DFT results

HSE06@PBE gives orthorhombic tridymite (SiO2) in C222_1 (+1% uniaxial strain along [001]) a computed electronic band gap of 7.29 eV. When unstrained SiO2 (amorphous) is measured, the band gap is 8.8 eV (photoconductivity threshold taken as the gap).

B3PW91 predicts that copper aluminum telluride (CuAlTe2) in P3m1 has a computed electronic band gap of 0.00 eV. Experimentally, CuAlTe2 (I-42d) has a band gap of 2.06 eV.

HSE06@PBE predicts that In2Ga2SSe3 in P3m1 has a computed electronic band gap of 1.22 eV.

rev-vdW-DF2 gives tungsten molybdenum selenide (WMoSe4) in P-3m1 a computed electronic band gap of 0.75 eV. Measurements on Mo0.5W0.5Se2 (monolayer, P63/mmc) find an optical gap of 1.57 eV (monolayer, 300 K, photoluminescence).

PBE predicts that MnFe2 intermetallic in P-3m1 has a computed electronic band gap of 0.00 eV.

GW (G0W0 from PBE) gives lithium silver telluride (LiAgTe) in F-43m a computed electronic band gap of 1.44 eV.

PBE gives barium titanium tin oxide (Ba2TiSnO6) in P4/mmm a computed electronic band gap of 1.90 eV.

HSE06 predicts that In3GaAs4 in R3m (+0.8% biaxial strain in the (0001) plane) has a computed electronic band gap of 0.32 eV. Measurements on unstrained In0.75Ga0.25As (alloy, F-43m) find a band gap of 0.57 eV (12 K, band-to-band photoluminescence peak).